Calculated properties

* hexagonal B4 Cr1 U1 in P6/mmm, No. 191: DFT-PBE formation energy per atom -0.50 eV/atom
* K2Ag3BH4 in P3m1, wavelength: 633, thickness: 10: r²SCAN, for the best-conducting or the mean polarisation ħω_p of the lowest plasmon (most conductive polarisation or polarisation average) 3.10 eV, interband onset energy (interband ε₂ = 1, best-conducting or average polarisation) 0.34 eV
* rhombohedral Al6 Si4 Sr1 in R-3c, No. 167, wavelength: 350, thickness: 10: PBEsol, from the optical spectrum plasma frequency ω_p of the free electrons 4.56 eV
* hexagonal Pd1 Rh1 Si1 in P-62m, No. 189: DFT-r2SCAN magnetic moment per atom 0.00 μ_B/atom
* orthorhombic Bi1 Li1 Nb2 O7 in Aem2, No. 39: DFT-HSE06 formation energy per atom -2.35 eV/atom
* orthorhombic Cd2 Na3 Pb2 Tb1 in Fmm2, No. 42: DFT-PBEsol direction-averaged CLTE (PBEsol, full QHA, T = 300 K) 28.8 ×10⁻⁶ K⁻¹, PBEsol share of the thermal expansion from γ > 0 modes offset by γ < 0 modes at 300 K 0.0 %, PBEsol adiabatic pressure derivative of temperature (∂T/∂p)_S at 300 K 13.8 K/GPa
* orthorhombic S3 Ti1 Tl2 in Cmcm, No. 63: r²SCAN+rVV10 formation energy per atom -0.98 eV/atom
* orthorhombic Au2 Nb1 Rb1 S4 in I222, No. 23: r²SCAN+rVV10 magnetic moment per atom 0.00 μ_B/atom
* cubic Cu4 S3 Te1 in P-43m, No. 215: r²SCAN+rVV10 charge-current spin polarization P_j (majority spin positive) 0.0 %, root-mean-square Fermi speed ⟨v_F²⟩^(1/2) 4.42 10⁵ m/s, ħω_p (minimum over directions) 3.73 eV, ρλ product 17.5 10⁻¹⁶ Ω m², (ρλ)_min (best transport axis) 17.5 10⁻¹⁶ Ω m², ρ × λ (worst-case axis) 17.5 10⁻¹⁶ Ω m²
* Ti4N3 in R-3m: DFT-r2SCAN ρ_calc 5.19 g/cm3, energy above the convex hull of competing phases 21 meV/atom, cohesive energy E_c 6.48 eV/atom, D(E_F) 0.50 per eV per atom
* cubic Cs2 O3 Sn2 in Pm-3m, No. 221: DD-RSH-CAM with spin-orbit coupling calculated smallest vertical gap relative to the band gap E_g, both from DD-RSH-CAM 0.00 eV
* orthorhombic Cl1 N1 Zn2 in Ima2, No. 46: r²SCAN+rVV10 ρ_calc 4.46 g/cm3, energy above the convex hull of competing phases 45 meV/atom, cohesive energy E_c 3.00 eV/atom
* rhombohedral Br1 Nd1 O1 in R-3m, No. 166: r²SCAN+rVV10 volume per atom 23.0 A^3/atom [lab value: Br1 Nd1 O1 (P4/nmm): volume 20.49 Å³/atom (diffraction)]
* rhombohedral Ag5 O2 in R-3m, No. 166: DFT-r2SCAN formation energy per atom 0.03 eV/atom
* orthorhombic Ba1 Cd1 O1 Te1 in Cmc21, No. 36: DFT-r2SCAN ρ_calc 5.61 g/cm3, energy above the convex hull of competing phases 38 meV/atom, cohesive energy E_c 3.76 eV/atom
* tetragonal Be1 Cl4 Li2 in I-4, No. 82: DFT-r2SCAN volume per atom 20.7 A^3/atom
* tetragonal Hg3 Te4 Zn1 in I-42m, No. 121: r²SCAN+rVV10 magnetic moment per atom 0.00 μ_B/atom
* hexagonal Ca2 Mg3 Zn1 in P63/mmc, No. 194: r²SCAN, for the best-conducting or the mean polarisation ħω_p of the lowest plasmon (most conductive polarisation or polarisation average) 10.58 eV
* monoclinic Br1 Mg1 S2 Sb1 in C2/m, No. 12: DFT-HSE06 calculated E_g 2.67 eV
* rhombohedral Cu1 S3 Tl2 Y1 in R3m, No. 160, element: Cu: PET-OMAD, harmonic (on a structure that the potential relaxed and DFT didn't) frequency of the softest zone-centre optic mode with a machine-learning interatomic potential (negative when imaginary) 34 cm⁻¹, MLIP highest zone-center phonon frequency without the non-analytical correction 271 cm⁻¹, lowest cell-doubling zone-boundary phonon frequency (MLIP, imaginary modes shown as negative) 23 cm⁻¹, wavenumber of the largest imaginary mode from a machine-learned force field (written as negative, 0 if absent) 0 cm⁻¹, upper limit of the phonon spectrum predicted by an ML potential 330 cm⁻¹, average phonon frequency from a machine-learning interatomic potential 140 cm⁻¹
* orthorhombic Hf1 S2 Se1 Sr1 in Pnma, No. 62: an optimally tuned hybrid (PBE-based, with a spin-orbit correction) calculated smallest vertical gap minus fundamental gap at the optimally tuned hybrid level 0.00 eV
* Cs2ZrSnTe4 in Ama2: r²SCAN+rVV10 ρ_calc 5.05 g/cm3, cohesive energy E_c 3.57 eV/atom
* Ag2GaTe2I in I-4m2: DFT-HSE06 formation energy per atom -0.38 eV/atom
* cubic H6 Ir1 Na1 Sn1 in F-43m, No. 216: DFT-r2SCAN volume per atom 10.9 A^3/atom
* Rb4Tl5Bi3F18 in P3: DFT-PBEsol formation energy per atom -2.27 eV/atom
* tetragonal As1 Bi1 O4 in I41/amd, No. 141: vdW-DF-cx formation energy per atom -1.38 eV/atom [lab value: As1 Bi1 O4 (phase not stated): formation enthalpy -795.21 kJ/mol (298.15 K)]
* orthorhombic Bi1 H1 Li3 in Immm, No. 71: optB86b-vdW ρ_calc 4.43 g/cm3, D(E_F) 0.126 per eV per atom
* orthorhombic I1 Lu1 S1 in Pmmn, No. 59, temperature: 300, carriers: holes, doping: 19: DFT-r2SCAN AMSET hole mobility along the second-best axis at 300 K 12 cm²/Vs, electrical conductivity σ computed with AMSET for 10¹⁹ cm⁻³ hole doping at 300 K 59 S/cm, hole deformation potential 2.0 eV, optical dielectric constant (AMSET input) 4.7
* orthorhombic Al1 In1 P2 S8 in P222, No. 16: DFT-HSE06 calculated E_g 3.56 eV
* orthorhombic K1 Na1 O3 Pb2 in P2221, No. 17: DFT-r2SCAN magnetic moment per atom 0.00 μ_B/atom
* tetragonal Dy2 O2 Te1 in I4/mmm, No. 139: phonons at Γ and the response to a field (PBEsol) static permittivity entered in the AMSET transport calculation 21.7, effective POP energy 28 meV
* filled skutterudite SrOs4Sb12: PBEsol, quasi-harmonic to first order average linear thermal expansion coefficient from 300 to 1000 K calculated with PBEsol 8.5 ×10⁻⁶ K⁻¹, average linear thermal expansion coefficient at 300 K (PBEsol) 8.1 ×10⁻⁶ K⁻¹, GGA-PBEsol mean Grüneisen coefficient at 300 K 1.53, (∂P/∂T)_V at 300 K from PBEsol 2.59 MPa/K